First-principles data

Within r²SCAN, NbRh8 (space group I4/mmm) is found to have an atomic volume of 14.1 A^3/atom. Within PET-OMat-S (machine-learned potential), BaAuSn (space group Pnma) is found to have an atomic volume of 29.6 A^3/atom. Nb<sub>3</sub>WMo<sub>4</sub> (space group P4/mmm) was studied in LDA, where its atomic volume equals 15.8 A^3/atom. Au5PbGe (space group P4/mmm) was studied in PBEsol, where its atomic volume equals 19.3 A^3/atom. MnCo<sub>4</sub>Pd<sub>4</sub> (space group I4/mmm) was studied in PBEsol, where its atomic volume equals 12.8 A^3/atom. C11b niobium disilicide was studied in PBEsol, where its atomic volume equals 14.5 A^3/atom. In experiments on NbSi2 (P6222), the volume is 14.60 Å³/atom (diffraction). SnGe<sub>5</sub>SeTe<sub>5</sub> (space group Cm) (-3% uniaxial strain parallel to [001]) was studied in PBEsol, where its atomic volume equals 25.9 A^3/atom. Within HSE06, Cu<sub>2</sub>In<sub>3</sub>Au<sub>2</sub> (space group C2/m) is found to have an atomic volume of 18.7 A^3/atom. Within r²SCAN, ZrSi2O6 (space group C2) is found to have an atomic volume of 15.4 A^3/atom. LaRu<sub>12</sub> (space group I4/mmm) was studied in r²SCAN, where its atomic volume equals 15.3 A^3/atom. Within MACE-MPA-0 (machine-learned potential), La<sub>5</sub>Ag<sub>4</sub>Cd (space group P4/mmm) is found to have an atomic volume of 28.6 A^3/atom. Mo<sub>2</sub>Ag<sub>2</sub>CuAl<sub>3</sub> (space group P4mm) was studied in r²SCAN, where its atomic volume equals 15.2 A^3/atom. Li<sub>3</sub>Mg (space group Fm-3m) was studied in LDA, where its atomic volume equals 19.0 A^3/atom. Within r²SCAN, Zr<sub>6</sub>In<sub>2</sub>N (space group P4/mmm) is found to have an atomic volume of 20.2 A^3/atom. Within PBEsol, RuSn<sub>2</sub> (space group I4/mcm) (-1.6% uniaxial strain parallel to [100]) is found to have an atomic volume of 19.1 A^3/atom. Experimentally, unstrained RuSn2 (I4/mcm) has a volume of 19.37 Å³/atom (diffraction). NbAu (space group P4/mmm) ((001)-plane biaxial strain: +2%) was studied in optB88-vdW, where its atomic volume equals 17.9 A^3/atom. ZrCoNiZn (space group F222) ((110)-plane biaxial strain: -3%) was studied in PET-OMat-S (machine-learned potential) (remark: doubtful: it relaxed to a cell whose proportions differ from the given one's by over 8%), where its atomic volume equals 13.9 A^3/atom. Within GFN1-xTB (tight binding), GaAlP<sub>2</sub> (space group P3m1) ((0001)-plane biaxial strain: +1%) is found to have an atomic volume of 22.3 A^3/atom. WGaCl<sub>6</sub> (space group F-43m) was studied in vdW-DF3-opt1, where its atomic volume equals 26.3 A^3/atom. Ta (space group Im-3m) was studied in LAK, where its atomic volume equals 19.0 A^3/atom. Experimentally, Ta (Im-3m) has a volume of 18.06 Å³/atom (diffraction). Within PBEsol, HfZrSi<sub>2</sub> (space group P4/mmm) (+2% uniaxial strain parallel to [100]) is found to have an atomic volume of 18.9 A^3/atom. Within SevenNet-l3i5 (machine-learned potential), SrSnZr<sub>2</sub>O<sub>6</sub> (space group R3) (pressure: 4 GPa) is found to have an atomic volume of 14.6 A^3/atom. RbErS<sub>2</sub> (space group R-3m) (+2% uniaxial strain parallel to [1-100]) was studied in PBEsol, where its atomic volume equals 26.4 A^3/atom. In experiments on unstrained RbErS2 (R-3m), the volume is 26.67 Å³/atom (293 K, diffraction). LiCoF<sub>4</sub> (space group Cmmm) was studied in CHGNet 0.3.0 (machine-learned potential) (remark: not the ground state), where its atomic volume equals 11.2 A^3/atom. When LiCoF4 (P21/c) is measured, the volume is 10.65 Å³/atom (diffraction). Within MACE-MPA-0+D3(BJ) (machine-learned potential), YWN<sub>3</sub> (space group C2/c) (pressure: 2.5 GPa) is found to have an atomic volume of 14.4 A^3/atom. Within r²SCAN, Cs<sub>2</sub>NaIrCl<sub>6</sub> (space group Fm-3m) is found to have an atomic volume of 27.3 A^3/atom. Sr2Si3 (space group Cmcm) (-1.2% biaxial strain in the (001) plane) was studied in PET-OMat-S (machine-learned potential), where its atomic volume equals 24.6 A^3/atom. In<sub>3</sub>Te (space group Imm2) was studied in r2SCAN+SOC, where its atomic volume equals 29.7 A^3/atom. Sr<sub>4</sub>In<sub>2</sub>Cu<sub>6</sub>Sn<sub>3</sub>Ge<sub>5</sub> (space group Fmm2) was studied in PET-MAD-S 1.6 (machine-learned potential), where its atomic volume equals 21.0 A^3/atom. In<sub>3</sub>GaAsSb<sub>3</sub> (space group R3m) was studied in r²SCAN, where its atomic volume equals 32.0 A^3/atom. Within r2SCAN+rVV10, Tl<sub>3</sub>NbP<sub>2</sub>Cl<sub>2</sub> (space group Fmm2) is found to have an atomic volume of 29.1 A^3/atom. ScGaGe (space group Cmcm) was studied in SOGGA, where its atomic volume equals 17.5 A^3/atom.